Calculated properties

| Compound | Symmetry | System | Functional | Volume [Å^3/atom] | observed |
|---|---|---|---|---|---|
| O3-NaCoO2 | R-3m | - | DFT (PBEsol) | 9.3 | - |
| BiVS$_{4}$ | P2/m | -1.5% uniaxial strain along [010] | PBE+D3(BJ) | 20.0 | - |
| Ba$_{2}$TiTaO$_{6}$ | P4/mmm | -2% biaxial strain in the (001) plane | DFT (PBEsol) | 12.8 | - |
| ordered Ge$_{0.2}$Sn$_{0.8}$S$_{0.4}$Te$_{0.6}$ | I4mm | - | WC | 28.0 | - |
| TiPdSi$_{2}$ | P2$_{1}$/m | +1.2% biaxial strain in the (100) plane | DFT (PBEsol) | 14.8 | - |
| ordered Ge$_{2.5}$Si$_{0.5}$N$_{4}$ | I$\bar{4}$ | - | PET-MAD-S 1.6 (machine-learned potential) | 10.9 | - |
| Li$_{2}$VCoS$_{4}$ | C2/m | - | SevenNet-0 (machine-learned potential) | 14.9 | - |
| Ti$_{4}$AlN$_{3}$ MAX phase | - | +1.6% biaxial strain in the (0001) plane | CHGNet 0.3.0 (machine-learned potential) | 11.6 | unstrained Ti4AlN3 (P63/mmc): volume = 11.33 Å³/atom (diffraction) |
| EuFe$_{3}$Al$_{9}$ | C2/m | - | PBE+U | 15.5 | - |
| D022 TaAl3 | I4/mmm | at 16 GPa | DFT (PBE) | 14.4 | TaAl3 (I4/mmm) at ambient pressure: volume = 15.75 Å³/atom (293 K, diffraction) |
| Nb$_{2}$CrN$_{3}$ | P$\bar{6}$m2 | at 4 GPa | CHGNet 0.3.0 (machine-learned potential) | 10.1 | - |
| Rb$_{2}$Pd$_{3}$S$_{4}$ | Fmmm | - | DFT (PBE) | 25.9 | - |
| YScO3 | R-3 | - | MACE-MPA-0 (machine-learned potential) | 13.3 | - |
| Cu$_{3}$Ni | Pm$\bar{3}$m | - | MACE-MPA-0 (machine-learned potential) | 11.7 | - |
| ordered Cd$_{0.5}$Zn$_{0.5}$O | P3m1 | -1% biaxial strain in the (0001) plane | PET-MAD-S 1.6 (machine-learned potential) | 13.7 | - |
| Cu$_{6}$ZnBi | Pmm2 | +2% biaxial strain in the (010) plane | DFT (PBE) | 14.6 | - |